First-principles data

## anosovite-type N5Ta3
PET-OMAD-S+D3(BJ) (machine-learned potential) results
formation energy from the elements: -1.18 eV per atom
experiment: formation enthalpy = -849.8 kJ/mol (powder, high-temperature oxide melt drop solution calorimetry)